First-principles data

Crystal & Symmetry & System & Theory & Result & measured \\
\hline
ordered Ti0.5Zr0.5Cu & P4mm, No. 99 & at the lattice parameters of HfZrCu2 & DFT (r2SCAN) & lowest zone-center optical phonon frequency (negative if imaginary) 134.7 1/cm & - \\
Sn2SiS2Se4 & P3m1 & on the lattice of Sn2GeS2Se4 & r2SCAN+D3(BJ) & average distance from each atom to its closest neighbor 2.591 angstrom; average distance from the Si site to its 6 nearest neighbors 2.493 angstrom & - \\
magnesium metagermanate & R32, No. 155 & - & evGW@r2SCAN & calculated lowest direct bandgap 6.527 eV & MgGeO3 (Pbca): optical gap 5.68 eV (polycrystal, 295 K, diffuse reflectance) \\
BaSrCu2Cr2As4 & C222, No. 21 & - & DFT (r2SCAN) & mean density of states in a window of roughly ±0.4 eV centred on EF 0.379 states/eV per atom; DOS spin polarization near EF 93.83 %; highest Gamma-point phonon wavenumber of the calculated cell 256.1 1/cm; highest spin magnetic moment among all atomic sites 3.206 μB; E_mix (ref. BaCuCrAs2 and SrCuCrAs2, both I-4m2) 5.245 meV/atom & - \\
RbZnP & P63/mmc, No. 194 & - & r2SCANh & calculated lowest direct bandgap 1.594 eV & - \\
Ir2CuPtAl4 & C222, No. 21 & - & DFT (PBEsol) & mean density of states in a window of roughly ±0.4 eV centred on EF 0.317 states/eV per atom; GH 93.61 GPa; Hill-averaged Young's modulus 243.3 GPa; highest Gamma-point phonon wavenumber of the calculated cell 477.6 1/cm; E_mix (ref. IrCuAl2 and IrPtAl2, both Cmme) -28.04 meV/atom; Poisson's ratio (Voigt–Reuss–Hill average) 0.299 & - \\
gray selenium & - & - & r2SCAN+D3(BJ) & unit-cell parameter a 4.316 angstrom; volumetric mass density 4.856 g cm⁻³ & a = 4.366, c = 4.954 Å (hexagonal A8), density 4.81 g/cm³ (hexagonal chains, 298 K) \\
Na2CdI4 & I-42m, No. 121 & - & DFT (PBEsol) & formation energy -1.08 eV/atom & - \\